Calculations on Cu₂GeSe₃ (P31m, No. 157) with PET-MAD-S 1.6 (machine-learned potential) yield a bulk modulus B of 61 GPa. Calculations on Hf2TaMo3 (Cmm2) with PET-OMAD-S (machine-learned potential) yield a Voigt–Reuss–Hill shear modulus of 37.17 GPa, a VRH-averaged elastic modulus E of 103.7 GPa, a ν (Hill average) of 0.395, a longitudinal wave speed cL in a polycrystal of 4.029 km/s, an aggregate shear-wave velocity VS of 1.679 km/s and a ΘD (elastic) of 218.5 K. Calculations on Zr₂Pt₂S₂Te₃Se₃ (Cm, No. 8) with rVV10 yield a near-Fermi-level density of states (DOS, window half-width ≈ 0.4 eV) of 0.261 states/eV per atom and an E_mix (ref. ZrPtSSe₃ and ZrPtSTe₃, both Pm) of 20.20 meV atom⁻¹. Calculations on Ti₇Cr (Cmmm, No. 65) with SevenNet-0 (machine-learned potential) yield a softest optical mode frequency at q = 0 (negative if unstable) of 58.38 1/cm. With DFT-r2SCAN, we obtain for Cd4SSe3 (Cm) a calculated band-gap energy of 1.17 eV. With DFT (LDA), we obtain for AgPbTeF (P4/nmm, No. 129) (P = 6 GPa) an average volume per atom of 19.3 Å³/atom. Measurements on NaAgC2N2 (C2/c) find a volume of 17.61 Å³/atom (diffraction). Calculations on NaAgC₂N₂ (R-3m, No. 166) with PET-OMAD-S (machine-learned potential) yield an average volume per atom of 17.2 Å³/atom. With MACE-MPA-0+D3(BJ) (machine-learned potential), we obtain for BiAsSe₃ (R3m, No. 160) (P = 1 GPa) (remark: without LO-TO splitting) a highest optical phonon frequency at Γ of 230 1/cm. Measurements on AuSn (B8_1, P63/mmc) find a band gap of 0 eV (a metal, no gap). With SCAN, we obtain for AuSn (R-3m, No. 166) a calculated band-gap energy of 0.00 eV. Calculations on Ba₂ReH₇ (Cm, No. 8) (-1.6% equibiaxial strain in (001)) with PET-OMat-S (machine-learned potential) yield an average in-plane stress (tensile positive) of -1.223 GPa. Calculations on Lu₂YAlO₆ (R-3, No. 148) with mTASK yield an electron effective mass of 0.61 mₑ. With DFT-r2SCAN, we obtain for CsRbK₂ZnP₂ (R3m, No. 160) (remark: without LO-TO splitting) a highest optical phonon frequency at Γ of 419 1/cm. With r2SCAN+SOC, we obtain for Sn₃As₂P (C2/m, No. 12) a reciprocal of the direction-averaged inverse hole effective mass of 0.185 mₑ. With PET-OMAD-S (machine-learned potential), we obtain for Ca2HfZr3Ir4 (C222) a bulk modulus B of 124 GPa. Calculations on W6AlGe (Pm-3) with DFT-PBEsol yield a ν (Hill average) of 0.275, a longitudinal wave speed cL in a polycrystal of 5.362 km/s, an aggregate shear-wave velocity VS of 2.990 km/s and a ΘD (elastic) of 400.5 K. With HISS, we obtain for HfAl₂Mn₃ (P4/mmm, No. 123) a near-Fermi-level density of states (DOS, window half-width ≈ 0.2 eV) of 0.340 states/eV per atom, a spin polarisation near the Fermi level of -34.04 % and a maximum spin magnetic moment on a single atom of 4.281 μB. Calculations on CoPt₂Pd (P-1, No. 2) with DFT-HSE06 yield a net magnetization of 0.81 μB/atom. With GLLB-SC, we obtain for PdPbBr₆ (R-3m, No. 166) a reciprocal of the direction-averaged inverse hole effective mass of 0.667 mₑ. With DFT-HSE06, we obtain for TaNb3P4 (Cm) a calculated band-gap energy of 0.00 eV. Calculations on CoCuAl₄ (R-3m, No. 166) with PBEsol+DMFT yield a long-time d-shell moment in the paramagnet (maximum over sites) of 0.107 μB, a max. d-shell μ_inst of 1.300 μB and a QP mass enhancement of 1.150. With RPA@r2SCAN, we obtain for Sc2IrAg (P4/mmm) a formation enthalpy of -0.68 eV atom⁻¹. Calculations on Ta₂AlC MAX phase (+1.2% equibiaxial strain in (10-10)) with SCAN+rVV10 yield a near-Fermi-level density of states (DOS, window half-width ≈ 0.2 eV) of 0.316 states/eV per atom, an E_strained − E_unstrained of 4.995 meV atom⁻¹ and an average in-plane stress (tensile positive) of 4.425 GPa. With DFT-HSE06, we obtain for Sc₂Co₄BCSi₂ (Amm2, No. 38) a near-Fermi-level density of states (DOS, window half-width ≈ 0.2 eV) of 0.237 states/eV per atom. With DFT-PBEsol, we obtain for NiCoO₂ (R-3m, No. 166) (+3.6% equibiaxial strain in (0001)) a calculated band-gap energy of 0.00 eV. Calculations on BaMgAu₂Al₂ (P-3m1, No. 164) with PET-MAD-S 1.6 (machine-learned potential) yield a bulk modulus B of 66 GPa. With DFT-r2SCAN, we obtain for W₂SeO₅ (I4/mmm, No. 139) a calculated band-gap energy of 0.00 eV. Calculations on In₂Al₂PSb₂As (C2, No. 5) (using the Ga₂Al₂PSb₂As cell parameters) with DFT-PBEsol yield a softest optical mode frequency at q = 0 (negative if unstable) of 35.27 1/cm. Calculations on SnCuGe (F-43m, No. 216) with revTPSS (remark: doubtful) yield a near-Fermi-level density of states (DOS, window half-width ≈ 0.2 eV) of 0.478 states/eV per atom and a Fermi velocity averaged over the Fermi surface of 10.18 10⁵ m/s. With r2SCAN+SOC, we obtain for W₃Te₄ (P6₃/m, No. 176) a formation enthalpy of 0.30 eV atom⁻¹. Calculations on Zr₃SSe₅ (P3m1, No. 156) (P = 1 GPa) with DFT-r2SCAN yield a calculated band-gap energy of 0.55 eV. Calculations on Cu₂SnSSe₂ (Cmc2₁, No. 36) with DFT-r2SCAN yield a softest optical mode frequency at q = 0 (negative if unstable) of 45.11 1/cm, a mean κ_lat (T = 300 K) of 5.820 W/m-K and an average lattice thermal conductivity of the isotopically pure crystal at 300 K of 5.874 W/m-K. Calculations on CuAlSiSe₄ (I-4, No. 82) with DFT-PBEsol yield a C33 of 68.38 GPa, a C44 of 38.58 GPa, a ν (Hill average) of 0.261, a longitudinal wave speed cL in a polycrystal of 4.133 km/s, an aggregate shear-wave velocity VS of 2.352 km/s and a ΘD (elastic) of 275.4 K.